{"compound": "cubic perovskite lanthanum ferrite", "system": "pressurized to 5 GPa", "method": "r²SCAN", "remark": "doubtful", "atomic volume [Å^3/atom]": 11.4, "experiment": "LaFeO3 (Pnma) at ambient pressure: volume 12.11 Å³/atom (diffraction)"}
{"compound": "WSe2", "system": "sheet, +1.5% uniaxial strain in its plane, at right angles to a shortest lattice vector", "method": "PBEsol", "work function φ [eV]": 4.96}
{"compound": "BaCaNbO₆Y", "space_group": "F4̄3m", "method": "HSE06@PBE", "theoretical band gap [eV]": 4.85}
{"compound": "AlAsInSb", "space_group": "Pm", "method": "B3PW91", "remark": "doubtful: the run may have ended in a false, metastable or unconverged electronic or spin state", "theoretical direct gap E_g,dir [eV]": 0.202}
{"compound": "Pd4GeSn", "space_group": "P-6m2", "method": "PBE", "remark": "doubtful: it includes the strain energy of another functional's geometry", "ΔH_f [eV atom⁻¹]": -0.32}
{"compound": "Sr2Br3I", "space_group": "P-6m2", "system": "+2.25% biaxial strain in the (10-10) plane, other dimensions held", "method": "LDA", "theoretical direct gap E_g,dir [eV]": 2.731}
{"compound": "Cl₄LiV", "space_group": "I4₁md", "method": "PBE", "magnetic moment per atom [μ_B/atom]": 0.33}
{"compound": "LaSc", "space_group": "P4/mmm", "method": "r²SCAN", "remark": "doubtful: it relaxed to a cell whose proportions differ from the given one's by over 8%; without LO-TO splitting", "highest Γ-point phonon frequency [cm^-1]": 165}
{"compound": "ordered GaP₀.₆₂₅As₀.₃₇₅", "space_group": "Pm", "system": "(100) biaxial strain, ε_∥ = +1.5%, ε_⊥ = 0", "method": "PBE", "E_strain [meV/atom]": 4.928, "mean in-plane stress σ_∥ (positive = tensile) [GPa]": 2.458}
{"compound": "AlInN₃Y", "space_group": "P2₁", "system": "strained +3.6% in shear between [100] and [010]", "method": "PBE", "remark": "doubtful", "hole effective mass (harmonic mean over directions) [m_e]": 1.907}
{"compound": "EuLi2Ag3", "space_group": "Cmmm", "method": "SevenNet-0 (machine-learned potential)", "VRH shear modulus G [GPa]": 16.44, "Young's modulus (Voigt–Reuss–Hill average) [GPa]": 43.80, "polycrystalline Poisson's ratio ν (Hill average)": 0.332, "longitudinal acoustic velocity (polycrystalline average) [km/s]": 3.192, "polycrystalline transverse sound velocity [km/s]": 1.600, "elastic-constant Debye temperature T_D [K]": 193.4}
{"compound": "GeTi3O8", "space_group": "Pmmm", "method": "PBEsol", "ΔH_f [eV atom⁻¹]": -2.80}
{"compound": "CNNb₂", "space_group": "Fd3̄m", "method": "LDA (VWN)", "density of electronic states g(E) within roughly 0.4 eV on either side of the Fermi level [states/eV per atom]": 0.367}
{"compound": "Ca₃O₄Zn", "space_group": "P6̄m2", "method": "r²SCAN", "density ρ [g/cm³]": 3.379, "mean distance to the closest neighbouring atom [Å]": 2.199, "lattice constant a [Å]": 3.918, "lattice parameter c [Å]": 9.229, "mean distance between the calcium site and the 5 closest atoms [Å]": 2.300}
{"compound": "TiSTe", "system": "sheet, +0.75% uniaxial strain in its plane, at right angles to a shortest lattice vector", "method": "PBEsol", "theoretical band gap [eV]": 0.00}
{"compound": "ordered Ge₀.₅Sn₀.₅O", "space_group": "P4/nmm", "system": "pressurized to 8 GPa", "method": "HSE06", "theoretical band gap [eV]": 0.00}
{"compound": "BaNiSe₂", "space_group": "R3̄m", "system": "under biaxial strain of +2% in the (0001) plane", "method": "optB88-vdW", "magnetic moment per atom [μ_B/atom]": 0.00}
{"compound": "ordered GaTe₀.₅Se₀.₅", "space_group": "P6̄m2", "system": "uniaxially strained by -0.8% along [112̄0]", "method": "PBE+D3(BJ)", "lattice parameter c [Å]": 16.32, "density ρ [g/cm³]": 5.288, "mean distance to the closest neighbouring atom [Å]": 2.514, "minimum first-shell coordination distance d_min of Ga [Å]": 2.438, "d_max from Ga to its first coordination shell [Å]": 2.640, "mean ε_trans [%]": 0.189}
{"compound": "MgCdS2", "space_group": "R3m", "system": "+2% biaxial strain in the (0001) plane", "method": "PBE", "conduction-band effective mass [m_e]": 0.19}
{"compound": "PtPdSe4", "space_group": "P21/c", "system": "-2% uniaxial strain along [001]", "method": "SCAN", "theoretical direct gap E_g,dir [eV]": 0.750}
{"compound": "ordered In₀.₅Al₁.₅O₃", "space_group": "Cm", "system": "(010) biaxial strain, ε_∥ = +2.4%, ε_⊥ = 0", "method": "LDA", "theoretical direct gap E_g,dir [eV]": 3.065}
{"compound": "delta′-niobium nitride", "space_group": "P6₃/mmc", "method": "LDA", "longitudinal acoustic velocity (polycrystalline average) [km/s]": 8.502, "polycrystalline transverse sound velocity [km/s]": 4.866, "elastic-constant Debye temperature T_D [K]": 734.5, "experiment": "NbN (hexagonal epsilon-NbN, P63/mmc): longitudinal speed of sound 8.77 km/s (ceramic, 300 K, ultrasonic interferometry), transverse speed of sound 4.91 km/s (ceramic, 300 K, ultrasonic interferometry), Debye temperature 738 K (ceramic, 300 K, from elastic constants, ultrasonic interferometry)"}
{"compound": "ordered Sn₀.₅Ge₀.₅", "space_group": "F4̄3m", "system": "pressurized to 2 GPa", "method": "PBEsol", "lattice constant a [Å]": 6.039, "density ρ [g/cm³]": 5.771, "mean distance to the closest neighbouring atom [Å]": 2.615, "minimum first-shell coordination distance d_min of Ge [Å]": 2.615, "d_max from Ge to its first coordination shell [Å]": 2.615, "ΔV/V_0 [%]": -3.407}
{"compound": "Ga3Al3N5P", "space_group": "Cm", "method": "WC", "density of electronic states g(E) within roughly 0.4 eV on either side of the Fermi level [states/eV per atom]": 0.019}
{"compound": "IrPtNi2Si4", "space_group": "Pm", "system": "+2.4% biaxial strain in the (100) plane", "method": "MACE-MPA-0 (machine-learned potential)", "E_strain [meV/atom]": 12.59, "mean in-plane stress σ_∥ (positive = tensile) [GPa]": 6.003}
{"compound": "AgCu₂Sn", "space_group": "R3̄m", "system": "pressurized to 4.5 GPa", "method": "r²SCAN", "lattice constant a [Å]": 4.420, "lattice parameter c [Å]": 21.60, "density ρ [g/cm³]": 9.645, "mean distance to the closest neighbouring atom [Å]": 2.638}
{"compound": "WReSSe3", "space_group": "P3m1", "method": "PBE+D3(BJ)", "ΔH_f [eV atom⁻¹]": -0.39}
{"compound": "Al₄N₃P", "space_group": "Cm", "method": "MACE-MPA-0 (machine-learned potential)", "VRH shear modulus G [GPa]": 70.80, "Young's modulus (Voigt–Reuss–Hill average) [GPa]": 183.1, "polycrystalline Poisson's ratio ν (Hill average)": 0.293, "empirically predicted hardness H_V [GPa]": 10.69, "longitudinal acoustic velocity (polycrystalline average) [km/s]": 9.107, "polycrystalline transverse sound velocity [km/s]": 4.929}
{"compound": "C₄MgOs₂Ta", "space_group": "P4mm", "method": "PET-OMAD-S (machine-learned potential)", "ΔH_f [eV atom⁻¹]": 0.56}
{"compound": "bulk Janus 3R-MoSSe", "system": "under biaxial strain of +2% in the (0001) plane", "method": "GW (G0W0 from PBE)", "theoretical band gap [eV]": 0.95, "experiment": "MoSSe (Janus 1H monolayer, P3m1): optical gap 1.75 eV (monolayer, 77 K, photoluminescence)"}
{"compound": "Bi₂Ga₂InSb", "space_group": "P3m1", "system": "under biaxial strain of +0.75% in the (0001) plane", "method": "r²SCAN", "atomic volume [Å^3/atom]": 33.5}
{"compound": "AgAlSSe", "space_group": "R3m", "system": "under biaxial strain of -3% in the (0001) plane", "method": "PBEsol", "remark": "without LO-TO splitting", "highest Γ-point phonon frequency [cm^-1]": 533}